r2SCAN gives Zr<sub>12</sub>Al<sub>8</sub>N<sub>3</sub> [R32, #155] (remark: the magnetic order is undecided) a highest magnetic moment on any atom of 0.10 μ_B, a μ_0M_s of 0.05 T and an abs((N_↑ − N_↓)/(N_↑ + N_↓)) at E<sub>F</sub> of 16 %.
r2SCAN gives Sr7MnAl16Si16O64 [P-3] (remark: the magnetic order is undecided) a highest magnetic moment on any atom of 4.53 μ_B and a μ_0M_s of 0.04 T.
r2SCAN predicts that Fe<sub>7</sub>Co [Im-3m, #229] has a highest magnetic moment on any atom of 2.82 μ_B, a μ_0M_s of 2.55 T, an abs((N_↑ − N_↓)/(N_↑ + N_↓)) at E<sub>F</sub> of 64 % and a lowest energy among non-FM spin configurations, referenced to FM of 174 meV per magnetic atom.
r2SCAN+U gives FeSb<sub>3</sub>O<sub>6</sub> [Cmc2<sub>1</sub>, #36] a highest magnetic moment on any atom of 3.73 μ_B, a μ_0M_s of 0.00 T and a lowest energy among non-FM spin configurations, referenced to FM of -6 meV per magnetic atom.
r2SCAN gives Fe<sub>13</sub>Ir<sub>3</sub> [Pm-3m, #221] a highest magnetic moment on any atom of 2.99 μ_B, a μ_0M_s of 2.28 T, an abs((N_↑ − N_↓)/(N_↑ + N_↓)) at E<sub>F</sub> of 28 % and a lowest energy among non-FM spin configurations, referenced to FM of 147 meV per magnetic atom.
r2SCAN gives Nb<sub>2</sub>Ni<sub>3</sub>Si Laves phase a highest magnetic moment on any atom of 0.56 μ_B, a μ_0M_s of 0.46 T, an abs((N_↑ − N_↓)/(N_↑ + N_↓)) at E<sub>F</sub> of 16 % and a lowest energy among non-FM spin configurations, referenced to FM of 19 meV per magnetic atom.
r2SCAN+D4 gives niobium diselenide [P-6m2, #187] (remark: the magnetic order is undecided) a highest magnetic moment on any atom of 0.56 μ_B, a μ_0M_s of 0.15 T, an abs((N_↑ − N_↓)/(N_↑ + N_↓)) at E<sub>F</sub> of 66 % and a lowest energy among non-FM spin configurations, referenced to FM of 1 meV per magnetic atom.
r2SCAN gives GdAlSi [I41md] a highest magnetic moment on any atom of 7.16 μ_B, a μ_0M_s of 0.00 T, an abs((N_↑ − N_↓)/(N_↑ + N_↓)) at E<sub>F</sub> of 0.00 % and a lowest energy among non-FM spin configurations, referenced to FM of -31 meV per magnetic atom.
r2SCAN+rVV10 gives gadolinium tritelluride [Cmcm, #63] a highest magnetic moment on any atom of 7.07 μ_B, a μ_0M_s of 0.00 T, an abs((N_↑ − N_↓)/(N_↑ + N_↓)) at E<sub>F</sub> of 0.00 % and a lowest energy among non-FM spin configurations, referenced to FM of -4 meV per magnetic atom.
r2SCAN+rVV10 predicts that Pr6P5 [C2/m] (remark: 4f moments left out; the magnetic order is undecided) has a highest magnetic moment on any atom of 0.03 μ_B, a μ_0M_s of 0.04 T and an abs((N_↑ − N_↓)/(N_↑ + N_↓)) at E<sub>F</sub> of 24 %.
r2SCAN predicts that CuSi<sub>31</sub>B<sub>16</sub>P<sub>16</sub> [C2, #5] (remark: the magnetic order is undecided) has a highest magnetic moment on any atom of 0.07 μ_B and a μ_0M_s of 0.01 T.
HSEsol gives LiBa15Sn8Te24 [P1] (remark: the magnetic order is undecided) a highest magnetic moment on any atom of 0.15 μ_B and a μ_0M_s of 0.01 T.
r2SCAN predicts that RbFe<sub>2</sub>P<sub>2</sub> [I4/mmm, #139] has a highest magnetic moment on any atom of 2.63 μ_B, a μ_0M_s of 0.00 T and a lowest energy among non-FM spin configurations, referenced to FM of -275 meV per magnetic atom.
r2SCAN predicts that Cr3Si-type V<sub>3</sub>Ni has a highest magnetic moment on any atom of 0.45 μ_B, a μ_0M_s of 0.00 T, an abs((N_↑ − N_↓)/(N_↑ + N_↓)) at E<sub>F</sub> of 0.00 % and a lowest energy among non-FM spin configurations, referenced to FM of -7 meV per magnetic atom.
r2SCAN+rVV10 predicts that Gd2WO6 [P212121] (remark: the magnetic order is undecided) has a highest magnetic moment on any atom of 6.87 μ_B, a μ_0M_s of 0.00 T and a lowest energy among non-FM spin configurations, referenced to FM of -1 meV per magnetic atom.
r2SCAN+rVV10 predicts that KV<sub>2</sub>Te<sub>3</sub> [R-3m, #166] (remark: the magnetic order is undecided) has a highest magnetic moment on any atom of 2.43 μ_B, a μ_0M_s of 0.35 T, an abs((N_↑ − N_↓)/(N_↑ + N_↓)) at E<sub>F</sub> of 100 % and a lowest energy among non-FM spin configurations, referenced to FM of 2 meV per magnetic atom.
r2SCAN gives Ti<sub>3</sub>Mo<sub>2</sub>Si<sub>3</sub> [Amm2, #38] (remark: the magnetic order is undecided) a highest magnetic moment on any atom of 0.13 μ_B, a μ_0M_s of 0.04 T and an abs((N_↑ − N_↓)/(N_↑ + N_↓)) at E<sub>F</sub> of 3 %.
r2SCAN predicts that Gd<sub>2</sub>ZrO<sub>5</sub> [P2<sub>1</sub>/c, #14] (remark: the magnetic order is undecided) has a highest magnetic moment on any atom of 6.84 μ_B, a μ_0M_s of 0.00 T and a lowest energy among non-FM spin configurations, referenced to FM of -2 meV per magnetic atom.
r2SCAN predicts that Fe<sub>2</sub>Co<sub>5</sub> [C2/m, #12] has a highest magnetic moment on any atom of 3.00 μ_B, a μ_0M_s of 2.26 T, an abs((N_↑ − N_↓)/(N_↑ + N_↓)) at E<sub>F</sub> of 62 % and a lowest energy among non-FM spin configurations, referenced to FM of 165 meV per magnetic atom.
r2SCAN gives MnFe<sub>14</sub>Ga [Pm-3m, #221] a highest magnetic moment on any atom of 3.36 μ_B, a μ_0M_s of 2.43 T, an abs((N_↑ − N_↓)/(N_↑ + N_↓)) at E<sub>F</sub> of 36 % and a lowest energy among non-FM spin configurations, referenced to FM of 18 meV per magnetic atom.
HSE06 gives Cu<sub>16</sub>Cd<sub>7</sub>MnSi<sub>8</sub>S<sub>32</sub> [Cm, #8] (remark: the magnetic order is undecided) a highest magnetic moment on any atom of 4.34 μ_B and a μ_0M_s of 0.05 T.
r2SCAN predicts that ordered V<sub>5</sub>Ge<sub>1.5</sub>Si<sub>1.5</sub> [Fmm2, #42] (remark: the magnetic order is undecided) has a highest magnetic moment on any atom of 0.68 μ_B, a μ_0M_s of 0.00 T, an abs((N_↑ − N_↓)/(N_↑ + N_↓)) at E<sub>F</sub> of 0.00 % and a lowest energy among non-FM spin configurations, referenced to FM of -3.3 meV per magnetic atom.
r2SCAN predicts that Ti<sub>5</sub>Ga<sub>4</sub> [P6<sub>3</sub>/mcm, #193] (remark: the magnetic order is undecided) has a highest magnetic moment on any atom of 0.65 μ_B, a μ_0M_s of 0.20 T, an abs((N_↑ − N_↓)/(N_↑ + N_↓)) at E<sub>F</sub> of 0.00 % and a lowest energy among non-FM spin configurations, referenced to FM of 1 meV per magnetic atom.
r2SCAN predicts that Co<sub>10</sub>SnB<sub>3</sub> [Fm-3m, #225] has a highest magnetic moment on any atom of 1.59 μ_B, a μ_0M_s of 0.93 T, an abs((N_↑ − N_↓)/(N_↑ + N_↓)) at E<sub>F</sub> of 67 % and a lowest energy among non-FM spin configurations, referenced to FM of 45 meV per magnetic atom.
B3LYP predicts that Cu<sub>8</sub>BeAl<sub>7</sub>O<sub>16</sub> [R-3m, #166] (remark: the magnetic order is undecided) has a highest magnetic moment on any atom of 0.15 μ_B and a μ_0M_s of 0.04 T.
r2SCAN predicts that ScH [Fm-3m] has a highest magnetic moment on any atom of 0.08 μ_B, a μ_0M_s of 0.11 T and an abs((N_↑ − N_↓)/(N_↑ + N_↓)) at E<sub>F</sub> of 17 %.
r2SCAN predicts that Fe<sub>3</sub>GaN [R-3m, #166] has a highest magnetic moment on any atom of 2.22 μ_B, a μ_0M_s of 0.00 T, an abs((N_↑ − N_↓)/(N_↑ + N_↓)) at E<sub>F</sub> of 0.00 % and a lowest energy among non-FM spin configurations, referenced to FM of -14 meV per magnetic atom.
r2SCAN gives Ti<sub>3</sub>Pd<sub>2</sub> [P4/mmm, #123] (remark: the magnetic order is undecided) a highest magnetic moment on any atom of 0.68 μ_B, a μ_0M_s of 0.08 T, an abs((N_↑ − N_↓)/(N_↑ + N_↓)) at E<sub>F</sub> of 2 % and a lowest energy among non-FM spin configurations, referenced to FM of -7 meV per magnetic atom.
r2SCAN predicts that Mn4Co11Ge5 [R-3m] has a highest magnetic moment on any atom of 3.29 μ_B, a μ_0M_s of 1.31 T, an abs((N_↑ − N_↓)/(N_↑ + N_↓)) at E<sub>F</sub> of 26 % and a lowest energy among non-FM spin configurations, referenced to FM of 27 meV per magnetic atom.
r2SCAN gives strontium cobaltite [Cmcm, #63] (remark: the magnetic order is undecided) a highest magnetic moment on any atom of 0.65 μ_B, a μ_0M_s of 0.21 T, an abs((N_↑ − N_↓)/(N_↑ + N_↓)) at E<sub>F</sub> of 100 % and a lowest energy among non-FM spin configurations, referenced to FM of 3 meV per magnetic atom. In the lab, SrCoO3 (cubic perovskite, Pm-3m) shows an ordered moment of 2.5 μB (single crystal, for Co, high-pressure synthesis) and a saturation moment per atom of 0.5 μB.
r2SCAN predicts that Tb<sub>2</sub>FeCo<sub>3</sub> [R-3m, #166] (remark: 4f moments left out) has a highest magnetic moment on any atom of 2.64 μ_B, a μ_0M_s of 0.62 T, an abs((N_↑ − N_↓)/(N_↑ + N_↓)) at E<sub>F</sub> of 57 % and a lowest energy among non-FM spin configurations, referenced to FM of 51 meV per magnetic atom.
r2SCAN gives Sr<sub>2</sub>VCl<sub>6</sub> [P2<sub>1</sub>/c, #14] (remark: the magnetic order is undecided) a highest magnetic moment on any atom of 2.44 μ_B, a μ_0M_s of 0.15 T and a lowest energy among non-FM spin configurations, referenced to FM of 0.0 meV per magnetic atom.